DFT results

Task: estimate the r2SCAN result for Pd (palladium) in Fm-3m.
Answer: volume 14.9 Å³ per atom
In experiments on Pd (Fm-3m), the volume is 14.75 Å³/atom (diffraction).

Q: What does r2SCAN+rVV10 give for TaNbO5 in Pmn2_1 (ε_[001] = +3%, uniaxial)?
A: The calculated smallest direct gap is 3.051 eV.

Task: estimate the r2SCAN result for face-centered cubic molybdenum (remark: doubtful: the cell is unstable against strain in DFT).
Answer: elastic constant C11 88.72 GPa, elastic constant C12 331.9 GPa and elastic constant C44 -35.84 GPa

Task: estimate the rSCAN result for SnGe7 in Cm.
Answer: density of states within about 0.2 eV of the Fermi level 0.020 states/eV per atom

Task: estimate the PET-MAD-S 1.6 (machine-learned potential) result for Re2Cr in P-3m1 ((10-10) plane strained biaxially by -1.2%).
Answer: volume 13.7 Å³ per atom

Task: estimate the rev-vdW-DF2 result for Sn7ZnS8 in Cm.
Answer: mean distance from the S site to its first shell of neighbours 2.751 Å

Task: estimate the PBEsol result for La3Ti2N3O4 in I-4m2 ((001) plane strained biaxially by -3%).
Answer: calculated band gap 1.11 eV

Q: What does PBE+U give for Ag2Mn3NbO8 in C2/m?
A: The formation energy is -1.82 eV per atom.

Q: What does PBE+D3(BJ) give for HfSSe in P3m1 (under an applied pressure of 1 GPa) (remark: without LO-TO splitting)?
A: The highest zone-center phonon is 308 cm⁻¹.

Q: What does PBEsol give for rock-salt aluminum arsenide in Fm-3m ((001) plane strained biaxially by +3%)?
A: The density is 4.463 g/cm³, the mean distance to the nearest neighbour is 2.592 Å, the shortest distance from As to its first shell of neighbours is 2.592 Å, the longest distance from As to its first shell of neighbours is 2.704 Å and the strain normal to the (001) plane is -1.273 %.
Measurements on unstrained AlAs (zincblende, F-43m) find a density of 3.717 g/cm³ (300 K).

Task: estimate the LDA result for 24R-SiC in R3m (+3.6% biaxial strain in the (0001) plane).
Answer: mean in-plane stress, positive in tension 18.91 GPa

Task: estimate the PET-OMat-S+D3(BJ) (machine-learned potential) result for NaRuO2 in R-3m (ε_[0001] = -3%, uniaxial).
Answer: energy relative to the unstrained cell 3.959 meV/atom and uniaxial stress, positive in tension -3.985 GPa

Q: What does SevenNet-l3i5 (machine-learned potential) give for WCo2Ni2Si7 in R3m ((0001) plane strained biaxially by -1%)?
A: The volume is 13.3 Å³ per atom.

Task: estimate the HSE03 result for MnPS3 (manganese phosphorus trisulfide) in C2/m.
Answer: calculated smallest direct gap 2.585 eV and largest spin moment on one atom 4.451 μB
In the lab, MnPS3 (C2/m) shows a band gap of 3.0 eV and an ordered moment of 4.43 μB (monoclinic layered, antiferromagnetic, for Mn, neutron powder diffraction).

Task: estimate the MACE-MPA-0 (machine-learned potential) result for Sc2AlN3 in P-3m1 (P-3m1 chemical order, 17% hetero-pairs).
Answer: formation energy -1.66 eV per atom

Q: What does PBE give for Au5Cu3Sn8 in P-3m1?
A: The formation energy is -0.09 eV per atom.